Computed values

At the PBEsol level, the (110) surface of W2Mo in I4/mmm (11.1 Å film) shows a work function φ of 4.79 eV.
According to N12, Sb<sub>Nb</sub> (site 3 of 3) in CHfN<sub>2</sub>Nb<sub>3</sub> in C2 (sublattice concentration 1/15) (remark: doubtful: it includes the strain energy of another functional's geometry) has an energy of substitution of 4.37 eV.
At the r²SCAN level, neutral H<sub>i</sub> in BaFeO<sub>4</sub>Sr in Cmcm (28-atom supercell, referenced to the pure elements) (remark: doubtful: the cells may differ in a second way, such as a distortion that only some of them made, so their differences needn't come from the stated change) shows an E<sub>form</sub> of -0.56 eV.
At the HISS level, CdHgS<sub>3</sub>Zn(100) in P2<sub>1</sub> (18.1 Å thick film) shows an IP of 6.78 eV.
According to PET-OMAD-S (machine-learned potential), Br<sub>2</sub>CaClIn in Cmcm has a formation energy from the elements of -1.66 eV atom⁻¹.
According to PBEsol+DMFT, Ba2CuTeO6 in I4/mmm has a largest local d moment surviving at long times in the paramagnet of 0.913 μ_B and a maximum instantaneous local moment of a d shell of 0.973 μ_B.
According to HSE06, Fe<sub>Pt</sub> in Cu<sub>3</sub>Pt in Pm-3m (11.1% Fe-doped) (remark: doubtful: the run may have ended in a false, metastable or unconverged electronic or spin state) has a density of states within about 0.4 eV of the Fermi energy of 0.273 states/eV per atom, a spin polarisation near the Fermi level of -14.43 %, a total spin moment per cell of 3.296 μ_B and a largest on-site spin moment of 3.100 μ_B.
According to r²SCAN, Se<sub>N</sub> (site 3 of 3) in AlMg<sub>2</sub>N<sub>4</sub>Ta in Pmn2<sub>1</sub> (sublattice concentration 1/16) has an a-axis lattice constant of 6.748 Å, a lattice parameter b of 5.881 Å, a lattice parameter c of 5.228 Å, an average distance from the dopant site to its 4 nearest neighbors of 2.449 Å and a ΔV/V (per-atom volumes) of 5.148 %.
At the LDA level, the (100) surface of ScAlGe in P4/nmm (3.9 Å film) shows a work function φ of 4.05 eV.
According to PET-OMat-S (machine-learned potential), neutral V<sub>Fe</sub> in FeNiPd in I4mm (27-atom supercell, referenced to the pure elements) has an E<sub>form</sub> of 1.63 eV.
According to LDA, P substituting for Ge (site 1 of 6) in SnGe3Si in Cm (1 in 18) has a calculated energy separation between the highest filled and lowest empty states of 0.000 eV.
At the PBEsol level, CaCoGe<sub>2</sub>Mn in I-4m2 shows a density of states within about 0.2 eV of the Fermi energy of 0.506 states/eV per atom, a spin polarisation near the Fermi level of -21.10 %, a G<sub>H</sub> of 55.90 GPa, a polycrystalline Young's modulus (Hill) of 141.3 GPa, an elastic modulus C<sub>11</sub> of 163.8 GPa and an elastic modulus C<sub>12</sub> of 53.29 GPa.
At the r²SCAN level, IrLuO<sub>12</sub>Sc<sub>5</sub> in P1 shows a volume of 11.6 A^3/atom.
According to PBEsol, Mn<sub>4</sub>P<sub>2</sub>U(001) in P4<sub>2</sub>/mnm (7.1 Å thick film) has an average nearest-neighbor distance of 2.348 Å, a slab thickness d between the centres of the outermost atoms of 5.604 Å and a closest atom–atom distance of 2.247 Å.
According to HSE06, neutral V<sub>C</sub> in Al<sub>2</sub>CN<sub>2</sub>Ti<sub>5</sub> in R-3m (40-atom supercell) has a density of states within about 0.4 eV of the Fermi energy of 0.379 states/eV per atom.
At the LDA level, neutral V<sub>S</sub> (site 3 of 6) in Cd<sub>5</sub>Mg<sub>3</sub>S<sub>6</sub>Se<sub>2</sub> in Cm (32-atom supercell, referenced to the pure elements) (remark: doubtful: it includes the strain energy of another functional's geometry) shows an E<sub>form</sub> of 3.25 eV.
According to HSE06, As<sub>S</sub> (site 3 of 3) in Cu<sub>2</sub>HgS<sub>4</sub>Sn in Pmn2<sub>1</sub> (6.25% As-doped) has a calculated largest spacing between adjacent energy levels near the Fermi level of 0.569 eV and a calculated energy separation between the highest filled and lowest empty states of 0.000 eV. As measured, undoped Cu2HgS4Sn (I-42m) has a band gap of 0.9 eV (powder, diffuse reflectance).
At the LDA level, neutral Ga<sub>Y</sub> in Al<sub>3</sub>Cu<sub>4</sub>GaY<sub>2</sub> in P-4m2 (30-atom supercell, referenced to the pure elements) (remark: doubtful: it includes the strain energy of another functional's geometry) shows an E<sub>form</sub> of 3.18 eV.
At the r²SCAN level, Al<sub>3</sub>MnSi<sub>2</sub>Y<sub>3</sub>(10-10) in P-62m (5.9 Å thick film) (remark: not the ground state) shows a work function φ of 3.15 eV.
At the PET-OMat-S+D3(BJ) (machine-learned potential) level, neutral V<sub>La</sub> in La<sub>2</sub>N<sub>6</sub>P<sub>2</sub>Sr in P-1 (33-atom supercell, referenced to the pure elements) shows an E<sub>form</sub> of 6.74 eV.
At the LDA level, CuS<sub>2</sub>Sb in C2/c (remark: doubtful: it includes the strain energy of another functional's geometry) shows a formation energy from the elements of -0.22 eV atom⁻¹. As measured, CuS2Sb (Pnma) has a formation enthalpy of -119 kJ/mol, or -0.308 eV/atom (298 K, EMF).
At the HLE17 level, a nanosheet of S<sub>4</sub>TeZr shows an electron affinity of 6.20 eV.
At the r²SCAN level, Cu<sub>Mg</sub> in MgO<sub>6</sub>SSr<sub>2</sub> in Fm-3m (sublattice concentration 1/4) (remark: doubtful) shows a total spin moment per cell of 0.981 μ_B.
According to r²SCAN, neutral Vac<sub>W</sub> (14-fold site) in Ta<sub>2</sub>VW<sub>3</sub> in P4/mmm (24-atom supercell) has a density of states within about 0.4 eV of the Fermi energy of 0.857 states/eV per atom.
According to PBEsol+DMFT, Ba2La2CuAgO8 in Amm2 has a largest local d moment surviving at long times in the paramagnet of 0.000 μ_B and a maximum instantaneous local moment of a d shell of 0.420 μ_B.
According to HSE06, La<sub>5</sub>NiTe<sub>2</sub>(010) in Pbam (6.3 Å thick film) has a calculated E<sub>gap</sub> of 0.00 eV.
According to PBEsol, CuF<sub>6</sub>Si in P-1 has a bulk modulus B of 36 GPa.
At the BLYP level, La<sub>5</sub>S<sub>3</sub>SeTl in Cm (remark: doubtful: it includes the strain energy of another functional's geometry) shows a ΔH<sub>mix</sub> relative to La<sub>5</sub>TlSe<sub>4</sub> (I4/m) and La<sub>5</sub>TlS<sub>4</sub> (I4/m) of 3.578 meV/atom.
At the r²SCAN level, Co<sub>2</sub>CuSc<sub>4</sub>(0001) in R-3m (21.1 Å thick film) shows a surface energy σ of 1.12 J/m^2.
According to PBEsol, Ni<sub>4</sub>Rh(110) in I4/m (7.9 Å thick film) has a work function φ of 4.57 eV.
At the vdW-DF2 level, neutral V<sub>Ir</sub> (site 2 of 3) in CoIr<sub>2</sub>Sc<sub>3</sub> in P-3m1 (36-atom supercell) shows a density of states within about 0.4 eV of the Fermi energy of 0.465 states/eV per atom, a total spin moment per cell of 0.015 μ_B and a largest on-site spin moment of 0.005 μ_B.
At the PET-OMat-S (machine-learned potential) level, Au2Ag4In3Sn in Amm2 shows a formation energy from the elements of -0.03 eV atom⁻¹.